DFT results

| formula | space group | case | theory | result | observed |
|---|---|---|---|---|---|
| BaCaOSe | P4/mmm | at 3 GPa | GGA-PBE | unit-cell edge length a 3.945 Å; unit-cell edge length c 6.225 Å; density ρ 4.670 g/cm³; avg. NN distance rNN 2.789 Å; smallest first-neighbour distance of calcium 2.789 Å; maximum distance from Ca to its first-shell neighbors 3.113 Å | - |
| HfN3TiW | P3m1 | - | RPBE | volume 10.7 Å3/atom | - |
| AsGa2P | Cm | +3% uniaxial strain along [100] | GFN1-xTB (tight binding) | energy difference ΔE with respect to the unstrained lattice 5.675 meV/atom; uniaxial stress σ (positive in tension) 2.605 GPa | - |
| GeSi7 | Amm2 | - | HSE | theoretical minimum direct band gap 1.311 eV | - |
| MoSe4W | - | sheet | GGA-PBEsol | lowest zone-center optical phonon frequency (negative if imaginary) 100.8 cm^-1 | - |
| PbS2Zn | P3m1 | - | DFT-LDA | elastic stiffness constant C11 74.63 GPa; elastic stiffness constant C12 34.72 GPa; elastic stiffness constant C13 29.54 GPa; elastic stiffness constant C33 81.21 GPa; elastic stiffness constant C44 -44.26 GPa | - |
| body-centered tetragonal C | - | - | r²SCAN | volume 6.0 Å3/atom | C (Fd-3m): volume = 5.67 Å³/atom (313 K, diffraction) |
| InNi6Sn | P4/mmm | - | MACE-MPA-0 (machine-learned potential) | ΔHf -0.12 eV atom⁻¹ | - |
| ε-InSe | P-6m2 | -1.5% biaxial strain in the (0001) plane | PBE+D3(BJ) | unit-cell edge length a 3.964 Å; unit-cell edge length c 16.74 Å; density ρ 5.650 g/cm³; avg. NN distance rNN 2.642 Å; smallest first-neighbour distance of selenium 2.641 Å; maximum distance from Se to its first-shell neighbors 2.642 Å | unstrained InSe (P-6m2): a = 4.005, c = 16.64 Å (X-ray diffraction); unstrained InSe (phase not stated): density = 5560 kg/m³ |
| cubic CdS | F-43m | - | HSE03 | theoretical minimum direct band gap 1.980 eV | band gap = 2.4 eV (zincblende, 300 K, direct) |
| Co2NiSi3V3 | P3m1 | - | DFT-LDA | ΔHf -0.37 eV atom⁻¹ | - |
| Ge2HfNbO8 | C222 | +1.2% uniaxial strain along [010] | GGA-PBE | unit-cell edge length a 5.486 Å; b-axis lattice constant 10.32 Å; unit-cell edge length c 5.486 Å; density ρ 5.822 g/cm³; avg. NN distance rNN 1.982 Å; smallest first-neighbour distance of oxygen 1.960 Å | - |